Crystal, Symmetry, System, Theory, Remark, Result, measured
AgAlSiSe4, I-4, -, HSE06 hybrid DFT, -, computed maximum gap around the Fermi energy 2.871 eV; computed energy separation between the highest filled and lowest empty states 2.871 eV, -
TiNiCuAl, -, "(110)-oriented film, thickness ≈ 8 Å, Pt substituted for the outermost Al", DFT (PBEsol), -, vacuum work function 4.78 eV, -
ZnIn2, Fm-3m, "Ge substituting for In, 1 in 16", r2SCAN meta-GGA, -, "lattice parameter along the a axis 6.517 Å; ⟨d_NN⟩ (dopant site, 4-fold coordination) 2.713 Å; ΔV/V (per-atom volumes) -1.165 %", -
Zr₃TiN₄, No. 139, -, vdW-DF2, doubtful: it includes the strain energy of another functional's geometry, formation enthalpy -1.64 eV per atom, -
Y₂Zr₂N₃, No. 2, "neutral vacant N site (next to 3 Y and 3 Zr), relative to the pure elements, supercell of 35 atoms", PET-MAD-S 1.6 (machine-learned potential), -, E_f 4.31 eV, -
InGeBr3, P-1, "neutral Ge vacancy, 30-atom cell, from the pure elements", r2SCAN meta-GGA, doubtful: it includes the strain energy of another functional's geometry, E_f -0.89 eV, -
CrMnCoSi(110) surface, No. 216, 7.9 Å thick layer, DFT (PBEsol), doubtful, average nearest-neighbor distance 2.387 Å; slab thickness between the outermost nuclei 6.092 Å; shortest interatomic distance 2.344 Å, -
SbIn₃S₆, No. 11, -, revTPSS, doubtful: it includes the strain energy of another functional's geometry, formation enthalpy -0.49 eV per atom, -
Cu₃AgSi₂S₂Se₄, No. 1, -, r2SCAN0, doubtful: it includes the strain energy of another functional's geometry, enthalpy of mixing ΔH_mix from the Cmc21 end members Cu₂SiSSe₂ and Ag₂SiSSe₂ 8.165 meV/atom, -
chalcopyrite AgGaSe₂, No. 122, "Sn substituting for Se, 1 of 16 replaced", r2SCAN meta-GGA, -, computed maximum gap around the Fermi energy 0.289 eV; computed energy separation between the highest filled and lowest empty states 0.289 eV, undoped AgGaSe2 (I-42d): band gap = 1.7 eV (optical absorption edge)
MgSc2In, Cmcm, -, HSE06 hybrid DFT, -, density of states within about 0.4 eV of the Fermi energy 0.537 states/eV per atom, -
GaAlNAs, P2221, "neutral Al vacancy, 32-atom cell", HSEsol, -, density of states within about 0.4 eV of the Fermi energy 0.138 states/eV per atom, -
LaTiAlGe₂(100) surface, No. 119, 4.1 Å thick layer, HSE06 hybrid DFT, doubtful: this k-mesh is coarse for a metal, CBM depth below vacuum 4.06 eV, -
Sc3IrO, R-3c, "(10-10) surface, 5.3 Å film", r2SCAN+D3(BJ)-ATM, -, vacuum work function 3.11 eV, -
Fe₂MnGeN, No. 140, -, r2SCAN meta-GGA, not the ground state; doubtful, lowest zone-center optical phonon frequency (negative if imaginary) 94.70 cm⁻¹, -
Sc₅Co₂As, No. 69, "Pb substituting for As, 1 of 4 replaced", r2SCAN meta-GGA, -, substitution energy 1.78 eV, -